Task: estimate the MACE-MPA-0 (machine-learned potential) result for ordered MnP0.25As0.75 [Pm, monoclinic].
Answer: volume per atom 13.7 Å^3/atom

Q: What does r2SCAN give for CaLu2O4 [Cmcm, orthorhombic] (remark: doubtful)?
A: The hole effective mass (harmonic mean over directions) is 1.368 m0.

Task: estimate the PBEsol result for a B-for-O substitution (B_O) in cubic magnesium peroxide (1/32 substitution).
Answer: substitution energy E_sub 3.48 eV

Q: What does HSE06+D3 give for an As-for-Se substitution (As_Se) (site 1 of 2) in BPSe4 [P222, orthorhombic] (1/32 substitution) (remark: doubtful: two programs disagree under rVV10)?
A: The net spin magnetisation per cell is 1 μB.

Task: estimate the r²SCAN+SOC result for a neutral Zn-on-Rh antisite (Zn_Rh) (6-fold site) in Rh2SrZn2 [I4/mmm, tetragonal] (30-atom supercell).
Answer: N(E) within ~0.4 eV of E_F 0.521 states/eV per atom

Q: What does PBEsol give for a neutral P-on-Ni antisite (next to 2 Ge and 2 P) in La2Ni4GeP3 [P4mm] (30-atom cell)?
A: The N(E) within ~0.4 eV of E_F is 0.436 states/eV per atom.

Q: What does TM give for an Ag-for-Au substitution (Ag_Au) (site 1 of 2) in AuIn2 [P31m, trigonal] (1/9 substitution) (remark: doubtful: it includes the strain energy of another functional's geometry)?
A: The substitution energy E_sub is 0.53 eV.

Q: What does r2SCAN give for InIr2Zr [P4/mmm, tetragonal]?
A: The N(E) within ~0.4 eV of E_F is 0.340 states/eV per atom.

Q: What does LDA give for a (0001) surface slab of PdRh (~9 Å thick ({0001} of the parent hexagonal lattice), outermost Pd replaced by Ni)?
A: The N(E) within ~0.2 eV of E_F is 2.126 states/eV per atom, the spin polarization P close to the Fermi level is -28.32 % and the largest on-site spin moment is 0.549 μB.

Q: What does r2SCAN give for AgIr3Sc4 [R-3m, rhombohedral]?
A: The N(E) within ~0.4 eV of E_F is 0.447 states/eV per atom.

Task: estimate the PBEsol result for the (100) surface of RhAsP [P21] (16.2 Å film).
Answer: specific surface energy 1.21 J m-2

Q: What does SevenNet-l3i5 (machine-learned potential) give for the (110) surface of Zr3Ni2Si4 [C2/m] (10.8 Å film)?
A: The specific surface energy is 1.67 J m-2.

Q: What does PET-OMAD-S (machine-learned potential) give for Mo3WRu10Cu2 [Imm2]?
A: The formation enthalpy is 0.01 eV/atom.

Task: estimate the LDA result for O substituting for N in InGa3N2As2 [Cmm2] (1 in 8).
Answer: N(E) within ~0.4 eV of E_F 0.107 states/eV per atom

Q: What does r2SCAN give for Pb substituting for Nb (12-fold site) in Nb5Te4 [I4/m] (1 in 15)?
A: The substitution energy E_sub is 2.44 eV.

In experiments on Se (grey, P3121), the work function is 5.9 eV.
Task: estimate the PBEsol+D3(BJ) result for a (001) slab of selenium (Se) [Cmcm, orthorhombic] (11.3 Å slab).
Answer: work function Φ 4.75 eV

Q: What does r²SCAN+D3(BJ) give for HfSe2TaTe4Zr [Cm, monoclinic]?
A: The formation enthalpy is -0.97 eV/atom.

Task: estimate the HSE06 result for GeSc2Se [P4/mmm, tetragonal].
Answer: theoretical bandgap 0.00 eV

Task: estimate the HSE06 result for a (100) slab of AsCSc3 [Cmcm, orthorhombic] (7.1 Å slab).
Answer: N(E) within ~0.2 eV of E_F 0.379 states/eV per atom

Q: What does HSE06 give for a neutral In-on-Ru antisite (In_Ru) in In5LaRu [P4/mmm, tetragonal] (28-atom cell, chemical potentials of the pure elements) (remark: doubtful: it includes the strain energy of another functional's geometry)?
A: The formation energy is 1.15 eV.

Q: What does PET-OMat-S (machine-learned potential) give for MnNiS4 [C2/m, monoclinic] (remark: doubtful: it includes the strain energy of another functional's geometry)?
A: The formation enthalpy is -0.37 eV/atom.

Experiment gives Ba3OSi (Pnma) a band gap of 0.62 eV (orthorhombic inverse perovskite, ceramic, 300 K, diffuse reflectance).
Task: estimate the r²SCAN+D3(BJ)-ATM result for inverse perovskite Ba3OSi.
Answer: theoretical width of the largest electronic gap close to E_F 0.482 eV and theoretical energy of the lowest unoccupied state relative to the highest occupied state 0.482 eV

Task: estimate the AM05 result for BaSr2ZnF8 [P2/m].
Answer: theoretical width of the largest electronic gap close to E_F 5.464 eV and theoretical energy of the lowest unoccupied state relative to the highest occupied state 5.464 eV

Task: estimate the HSE06 result for a (010) slab of CaF6Mn [C2/m, monoclinic] (14.3 Å slab).
Answer: conduction band minimum below the vacuum level 5.76 eV